Formula & Space group & System & Method & Calculated band gap [eV] & experiment \\
\hline
cadmium silicon phosphide chalcopyrite & - & - & HSE & 2.03 & band gap = 2.2 eV \\
HgCu$_{2}$SiS$_{4}$ & Pc & sheared by +4.5% between the [001] and [010] axes & CAM-B3LYP & 4.75 & - \\
Ta2CO & P3m1 & on the lattice of Ta2CN & LDA & 0.00 & - \\
Pb4SnSTe4 & R-3m & - & MS-B86bl & 0.44 & - \\